First-principles data

At the r²SCAN level, a MgGa(001) slab (Cmcm) (10.3 Å film) shows a surface energy σ of 0.99 J/m².
According to PET-OMAD-S (machine-learned potential), Sc3Ir2In3 (P-62m) has an elastic tensor component C44 of 62.52 GPa, a Poisson's ratio νH in the Hill approximation of 0.289, a speed of sound (longitudinal, polycrystalline) of 4.372 km s⁻¹, an isotropic aggregate VS of 2.383 km s⁻¹ and a Debye temperature derived from elastic moduli of 295.3 K.
At the r²SCAN level, Mg15AuC24 (Cm) shows a maximum site-projected spin moment of 0.176 Bohr magnetons.
According to HSE06, a cadmium-on-magnesium substitution (site 4 of 7) in Mg14YSn (Amm2) (1 in 42) has a ΔE_sub of -0.33 eV.
According to AM05, a tungsten-on-vanadium substitution in rutile VO2 (12.5% W) has a DOS near EF (about ±0.4 eV) of 0.502 states/eV per atom, a DOS spin polarization near EF of 70.61 %, a total spin magnetic moment of the cell of 8.85 Bohr magnetons and a maximum site-projected spin moment of 1.294 Bohr magnetons.
At the MS0 level, a neutral selenium vacancy defect (site 1 of 3) in HfSn2Se6 (P-3m1) (36-atom cell) (remark: doubtful: the moment doesn't fit the electron count, so bands are partly filled on this k-mesh) shows a total spin magnetic moment of the cell of 1.171 Bohr magnetons and a maximum site-projected spin moment of 0.164 Bohr magnetons.
At the PBEsol level, CuAgAl12 (C2/m) shows an average volume per atom of 15.8 Å³ per atom.
According to MS1, the (100) surface of Ba4Sr2Ca3 (C2/m) (9.4 Å film) (remark: doubtful) has a DOS near EF (about ±0.2 eV) of 1.560 states/eV per atom.
According to PET-OMat-S (machine-learned potential), Sr3Zn3SiGe2 (R32) has a formation energy from the elements of -0.48 eV per atom.
According to HSE06, a LaPdGeP(100) slab (P4/nmm) (8.3 Å film) has a calculated E_gap of 0.00 eV.
At the DD-r2SCANH level, an iridium-on-mercury substitution in hexagonal HgO (8.33% Ir) (remark: doubtful) shows a calculated largest spacing between adjacent energy levels near the Fermi level of 0.784 eV. When undoped HgO (Pnma) is measured, the band gap is 2.19 eV (powder, photoconductivity).
According to LDA, a HfO2(100) slab (C2/m) (7.7 Å film) has a CBM depth below vacuum of 3.21 eV. In the lab, HfO2 (phase not stated) shows an electron affinity of 2.5 eV.
According to LDA, a zirconium-on-yttrium substitution (next to 1 Bi, 2 P and 3 Te) in Y6BiP2Te3 (P-1) (1 in 18) has a DOS near EF (about ±0.4 eV) of 0.331 states/eV per atom.
According to HSE06, a CdSiPAs(010) slab (Cc) (12.2 Å film) has a CBM depth below vacuum of 4.11 eV.
At the PET-OMAD-S (machine-learned potential) level, Sn substituting for Al in YAlN2 (P-4m2) (1 in 8) shows a ΔE_sub of 2.40 eV.
At the HSE06 level, Ag4In4Se3S5 (P1) shows a ρ of 5.133 g/cm3, a mean distance to the closest neighbouring atom of 2.520 angstrom, a cell length a of 6.869 angstrom, a b of 7.171 angstrom, a cell length c of 8.459 angstrom and an avg. distance from S to its 4 NNs of 2.530 angstrom.
At the r2SCAN+rVV10 level, Hf5SSe8Te (Cm) shows a calculated direct gap Eg,dir of 1.090 eV.
According to r2SCAN+SOC, an antimony-on-bismuth substitution in ZrPd6Bi (P4/mmm) (1 in 4) (remark: doubtful: it includes the strain energy of another functional's geometry) has a ΔE_sub of -0.72 eV.
According to r²SCAN, a MgAg2In(110) slab (Fm-3m) (4.7 Å film) has a surface energy σ of 0.73 J/m².
At the PET-OMat-S (machine-learned potential) level, YCo2AlC (Cmcm) shows a Voigt–Reuss–Hill shear modulus of 70.15 GPa, an E_Hill of 180.1 GPa, a Poisson's ratio νH in the Hill approximation of 0.284, a speed of sound (longitudinal, polycrystalline) of 6.274 km s⁻¹, an isotropic aggregate VS of 3.446 km s⁻¹ and a Debye temperature derived from elastic moduli of 476.6 K.
At the r²SCAN level, a neutral As interstitial in Ba4As2ClI (P2/m) (32-atom cell, from the pure elements) shows a ΔEf of 0.95 eV.
According to r²SCAN, a cadmium-on-germanium substitution in Hf4Co7Ge6 (Im-3m) (16.7% Cd) has a DOS near EF (about ±0.4 eV) of 0.512 states/eV per atom.
At the PET-MAD-S 1.6 (machine-learned potential) level, Mg4Au6InHg (P2/m) shows a formation energy from the elements of -0.44 eV per atom.
At the AK13 level, SnSi3S6 (R3) shows a calculated E_gap of 1.51 eV.
According to HISS, the (001) surface of Ti6Ru5Ir (Immm) (19.4 Å film) (remark: doubtful: it includes the strain energy of another functional's geometry) has a surface energy σ of 3.07 J/m².
At the SevenNet-l3i5 (machine-learned potential) level, a neutral copper vacancy defect in HfCuAl2 (P4/mmm) (32-atom cell, from the pure elements) shows a ΔEf of 1.42 eV.
According to r²SCAN, RbAlSe2 (Ama2) (remark: doubtful) has a directional harmonic mean hole mass ⟨1/mh*⟩⁻¹ of 1.942 m0.
At the PBEsol level, a neutral gallium self-interstitial in ordered LaGa0.5Al3.5 (P4mm) (30-atom cell) shows a DOS near EF (about ±0.4 eV) of 0.495 states/eV per atom.
At the vdW-DF level, a neutral boron self-interstitial in RbMgBO3 (P213) (24-atom cell) shows a total spin magnetic moment of the cell of 1 Bohr magnetons and a maximum site-projected spin moment of 0.297 Bohr magnetons.
According to HSE06+D3, a free-standing 2D crystal of ZrP2O6F2 (P-3m1) (3 layers) has a calculated E_gap of 6.12 eV.
At the MS0 level, LaZnIn (P63mc) shows a DOS near EF (about ±0.4 eV) of 0.292 states/eV per atom.
According to PBEsol, a film, in (100) orientation, of MoRu2Ni (about 8 Å thick ({11-20} on the underlying hexagonal axes), with Co for the outermost Ni) has a net magnetization of 0.15 μB/atom.